First-principles data

PBE predicts that hexagonal ordered ScIn0.5Ga0.5O3 in P-6m2 has a reciprocal of the direction-averaged inverse hole effective mass of 1.277 m0.
PET-OMat-S (machine-learned potential) gives triclinic ordered ZnS0.5Se0.25Te0.25 in P1 (P1-ordered, unlike-pair fraction 50%) a mean atomic volume of 23.2 Å3/atom.
LDA predicts that tetragonal NbBa2ScO6 in P4/mmm has an enthalpy of formation of -3.46 eV/atom.
LDA predicts that a two-dimensional structure of SnZrS4 (cell parameters taken from ZrSnSe4) has a conduction band minimum below the vacuum level of 6.53 eV.
r2SCAN gives cubic BiSnBaNaO6 in F-43m a density ρ of 6.891 g/cc, a mean nearest-neighbour distance of 2.225 Å, a unit-cell parameter a of 8.257 Å and a ⟨d_NN⟩ (Sn site, 6-fold coordination) of 2.047 Å.
PBE gives a two-dimensional structure of MoO3 (uniaxially strained in-plane by -0.5%, normal to a shortest lattice vector) a conduction band minimum below the vacuum level of 6.64 eV.
Stillinger-Weber (force field) predicts that rhombohedral ordered Hg0.5Zn0.5S in R3m (biaxially strained by -1.6% in the (11-20) plane) has a strain-induced change in total energy of 4.947 meV/atom and an avg. in-plane stress (+ = tension) of -2.255 GPa.
PBE+SOC gives a two-dimensional structure of GeTe (isotropic in-plane strain of -1%) an ionization potential (IP) of 3.79 eV.
PW91 gives L12 Pd3Co a spin polarization around the Fermi energy of -67.12 % and a maximum local spin moment of 2.111 Bohr magnetons. In experiments on Pd3Co (phase not stated), the ordered moment is 2 μB (for Co, neutron diffraction).
PBEsol gives rocksalt HfC in Fm-3m a DOS within ~0.2 eV of E_F of 0.144 states/eV per atom, a G_VRH of 193.8 GPa, an E_Hill of 464.2 GPa, a single-crystal elastic constant C11 of 555.1 GPa, a single-crystal elastic constant C12 of 105.8 GPa and a single-crystal elastic constant C44 of 175.6 GPa. As measured, HfC (Fm-3m) has a shear modulus of 193 GPa (polycrystal, 298 K, C/Hf 0.967, adjusted to zero porosity), a Young's modulus of 421 GPa (298 K), a C11 of 500 GPa (B1 NaCl, 298 K), a C12 of 114 GPa (B1 NaCl, 298 K) and a C44 of 180 GPa.
revTPSS predicts that trigonal Cu3NiPt2 in P-3m1 (remark: doubtful: it includes the strain energy of another functional's geometry) has an enthalpy of formation of -0.02 eV/atom.
PET-OMat-S (machine-learned potential) predicts that WMoO6 in Pmm2 (+3% uniaxial strain along [100]) has a strain-induced change in total energy of 17.90 meV/atom and a tension-positive uniaxial stress of 13.09 GPa.
HSE06@PBE gives orthorhombic NbTaO5 in Pmn21 (biaxially strained by +1.5% in the (010) plane) a calculated min. direct gap of 4.510 eV.
PBEsol gives tetragonal MoCeBa2O6 in P4/mmm a unit-cell parameter a of 4.221 Å, a cell parameter along the c axis of 8.566 Å, a density ρ of 6.600 g/cc and a mean nearest-neighbour distance of 2.221 Å.
PET-MAD-S 1.6+D3(BJ) (machine-learned potential) predicts that monoclinic InTe in C2/m (remark: doubtful: it relaxed to a cell whose proportions differ from the given one's by over 8%) has a G_VRH of 14.32 GPa, an E_Hill of 35.77 GPa, a total energy with respect to the P-6m2 structure of 29.02 meV/atom and a Voigt-Reuss-Hill Poisson ratio ν_VRH of 0.248.
PBEsol predicts that CsKSe in F-43m has an ε(0) of 6.9.